InGaAs (In content 12.5%)/AlGaAs (Al content 68.75%) heterojunction on a (001) In0.125Ga0.875As substrate by HSE06 with spin–orbit coupling → conduction band offset of the second layer with respect to the first layer 0.470 eV, valence band offset of the first layer with respect to the second layer 0.377 eV, theoretical energy gap of the first layer 1.05 eV, theoretical energy gap of the second layer 1.90 eV
F-43m InP(100) on F-43m CuI(100), fit 2 by r2SCAN+rVV10 with HSE06 band edges → valence band offset of the film with respect to the substrate -0.680 eV, conduction band offset of the film with respect to the substrate -1.85 eV
Pm-3m Sc3InN(100) on top of Fm-3m KCl(100) by r2SCAN+rVV10 with HSE06 band edges (remark: this method failed a lab check: a barrier's change between two metals on one substrate) → Schottky barrier height for electrons 0.860 eV, Schottky barrier height for holes 5.73 eV
Cmcm Sr3Sn2O7(100) on I4/mmm K2MgH4(001) by r2SCAN+rVV10 with HSE06 band edges → valence band offset of the film with respect to the substrate -0.918 eV, conduction band offset of the film with respect to the substrate -1.39 eV
Fm-3m LiCl(100) on P-3m1 MgBe2N2(0001) by r2SCAN+rVV10 with HSE06 band edges → valence band offset of the film with respect to the substrate -2.85 eV, conduction band offset of the film with respect to the substrate -0.383 eV
P63mc GaN(11-20)/Fd-3m Si(110) interface, fit 2 by r2SCAN+rVV10 → ideal work of separation (W_sep) 2.65 J m⁻², d_min (film–substrate) 1.78 Å, interface dipole barrier -0.619 eV
Ga2Ti2O7 (I4/m) by r2SCAN meta-GGA → shear modulus 80 GPa, elastic modulus (E) 207 GPa
Im-3m Mo(100)/P4/mbm YB4(001) interface by r2SCAN+rVV10 → ideal work of separation (W_sep) 5.57 J m⁻², d_min (film–substrate) 2.16 Å, ΔΦ (film relative to the substrate) -0.804 eV
P63mc ZnO(0001)B/Pbam Ca2SnO4(010) interface, fit 2 by r2SCAN+rVV10 → ideal work of separation (W_sep) 2.25 J m⁻², d_min (film–substrate) 1.99 Å
β-(In0.125Ga0.875)2O3/β-AlGaO3 heterojunction on a (001) β-Ga2O3 substrate by a dielectric-dependent hybrid with spin–orbit coupling (remark: this method failed a lab check: barrier for holes) → valence band offset of the first layer with respect to the second layer 0.116 eV
Im-3m Li(100) on Fm-3m NbN(100) by r2SCAN+rVV10 → ideal work of separation (W_sep) 1.61 J m⁻², d_min (film–substrate) 1.94 Å, ΔΦ (film relative to the substrate) 0.157 eV
Ir3Mg on amorphous SiO2 by r2SCAN meta-GGA (remark: a learned potential made the glass) → EWF 3.95 eV, work function of the separated electrode 3.62 eV, unrelaxed interfacial separation energy per unit area 1.27 J m⁻²
Fm-3m SrO(100) on R-3c Ga2O3(01-12) by r2SCAN+rVV10 → ideal work of separation (W_sep) 2.37 J m⁻², d_min (film–substrate) 2.04 Å, interface dipole barrier -3.06 eV
P-3m1 MgI2(0001) on Fm-3m HfO2(111) by r2SCAN+rVV10 with HSE06 band edges → valence band offset of the film with respect to the substrate 1.22 eV, conduction band offset of the film with respect to the substrate -0.0751 eV
P-3m1 SnS2(0001) on I41/amd TiO2(101) by r2SCAN+rVV10 → ideal work of separation (W_sep) 0.262 J m⁻², d_min (film–substrate) 2.95 Å, interface dipole barrier -0.0571 eV
Fm-3m Na2O(111) on Fm-3m BaO(100) by r2SCAN+rVV10 with HSE06 band edges → valence band offset of the film with respect to the substrate -0.135 eV, conduction band offset of the film with respect to the substrate 0.230 eV
Fm-3m PbS(100) on R-3m TlBiS2(10-14) by r2SCAN+rVV10 with HSE06 band edges → valence band offset of the film with respect to the substrate 0.0509 eV, conduction band offset of the film with respect to the substrate 0.0976 eV
FeAl (Pm-3m), no spin by r2SCAN meta-GGA → E_f -0.07 eV/atom [lab value: FeAl (Pm-3m): formation enthalpy = -50 kJ/mol (thermochemical measurement)]
Hf5Ti4 (P63/mcm) by r2SCAN meta-GGA → net magnetization 0.00 μB per atom
ZnO/Cd0.1875Zn0.8125O on ZnO(0001) by HSE06 with spin–orbit coupling → conduction band offset of the second layer with respect to the first layer -0.462 eV, theoretical energy gap of the first layer 2.47 eV, theoretical energy gap of the second layer 1.91 eV
HfSi3 on amorphous HfO2 by r2SCAN with HSE06 band edges (remark: a learned potential made the glass; doubtful) → Schottky barrier height for holes 4.00 eV
MoTeS/PdS2 van der Waals heterostructure by HSE06 with r2SCAN's spin-orbit shift → theoretical energy gap of the bottom layer 2.21 eV, theoretical energy gap of the top layer 1.49 eV
SiO2/HfO2 (amorphous, dipole layer: B oxide) by r2SCAN meta-GGA (remark: a learned potential made the glass) → change in threshold voltage -0.070 V, thickness gain 2.22 Å, per-cation energy referenced to the corresponding crystalline oxide 0.133 eV
Sc5Ti6B10C6 (P3m1) by r2SCAN+rVV10 → net magnetization 0.00 μB per atom